Task: estimate the r2SCAN, for the best-conducting or the mean polarisation result for Ba₅O₄ (I4/mmm) (remark: above a zero of ε1 at 0.95 eV that is too damped to count).
Answer: energy of the lowest plasmon for the best-conducting or the mean polarisation 2.12 eV

Q: What does r2SCAN meta-GGA give for PtTi4N3 (P63/mmc)?
A: The bulk modulus is 258 GPa.

Task: estimate the r2SCAN meta-GGA result for Sr₂₁La₆O₂₆ (I4/mmm).
Answer: volume 17.6 Å³/atom

Q: What does HSE06 hybrid DFT give for Sc₂O₂S (scandium oxysulphide) (P6₃/mmc) (temperature: 300, grain: 20)?
A: The lattice thermal conductivity in its best direction at 300 K by the Boltzmann equation in HSE06 is 16.32 W/(m K), the mean lattice thermal conductivity with one isotope of each element at 300 K by the Boltzmann equation in HSE06 is 14.73 W/(m K), the share of the heat-carrying phonons' scattering that is by four-phonon collisions at 300 K by the Boltzmann equation in HSE06 is 4.5 %, the free path beyond which half of the heat is carried at 300 K by the Boltzmann equation in HSE06 is 18.8 nm, the lattice thermal conductivity along a at 300 K by the Boltzmann equation in HSE06 is 16.32 W/(m K) and the lattice thermal conductivity along b at 300 K by the Boltzmann equation in HSE06 is 16.32 W/(m K).

Q: What does HSE06 hybrid DFT give for sulvanite-type copper tantalum telluride?
A: The theoretical band gap is 1.73 eV.

Task: estimate the r2SCAN meta-GGA result for Pd₃SnO₈ (Pm).
Answer: bulk modulus 159 GPa

Task: estimate the r2SCAN+rVV10 result for Cs2PtTe2 (Immm).
Answer: volume 37.5 Å³/atom

Q: What does an independent-particle absorption spectrum (r2SCAN, shifted to HSE06's gap) give for ScNbO₄ (scandium orthoniobate) (I4̄m2) (gap: HSE06, wavelength: 193, thickness: 500)?
A: The theoretical height of the onset of absorption above the band gap is 0.25 eV, the refractive index at 193 nm is 2.76 and the birefringence at 193 nm is 0.391.

Task: estimate the Boltzmann equation in r2SCAN+rVV10 result for SnSb2Te4 (P63mc) (temperature: 300).
Answer: mean lattice thermal conductivity at 300 K by the Boltzmann equation in r2SCAN 1.07 W/(m K), mean width of the phonons, as a share of their frequency, at 300 K by the Boltzmann equation in r2SCAN 3.66 % and share of the lattice thermal conductivity that is tunnelling between modes at 300 K by the Boltzmann equation in r2SCAN 19.63 %
As measured, SnSb2Te4 (R-3m) has a thermal conductivity of 0.56 W/(m K) (320 K, less the electrons' part).

Q: What does Boltzmann equation in r2SCAN give for spinel magnesium cobaltite (temperature: 300)?
A: The mean lattice thermal conductivity at 300 K by the Boltzmann equation in r2SCAN is 64.32 W/(m K), the lattice thermal conductivity in its worst direction at 300 K by the Boltzmann equation in r2SCAN is 64.32 W/(m K), the ratio of the best direction's lattice thermal conductivity to the worst's at 300 K by the Boltzmann equation in r2SCAN is 1.00, the mean width of the phonons, as a share of their frequency, at 300 K by the Boltzmann equation in r2SCAN is 0.39 % and the share of the lattice thermal conductivity that is tunnelling between modes at 300 K by the Boltzmann equation in r2SCAN is 1.68 %.

Q: What does strained cells' levels (r2SCAN, without spin-orbit coupling) give for BeCdGe₂P₄ (I4̄)?
A: The electrons' deformation potential is 2.5 eV.

Q: What does r2SCAN meta-GGA give for K₂LiSi₄As₅Te₂ (Cmc2₁)?
A: The volume is 27.0 Å³/atom.

Q: What does r2SCAN+rVV10 give for MgGa₂WO₄Se₂ (P3m1)?
A: The bulk modulus is 70 GPa.

Task: estimate the DFT (PBEsol) result for ZrMoGe (I4/mmm).
Answer: volume 17.3 Å³/atom

Q: What does r2SCAN+rVV10 give for Ca₂Bi (I4/mmm)?
A: The formation energy is -0.94 eV/atom.

Q: What does r2SCAN+rVV10 give for Hf₂As₃Se (P4mm)?
A: The formation energy is -0.99 eV/atom.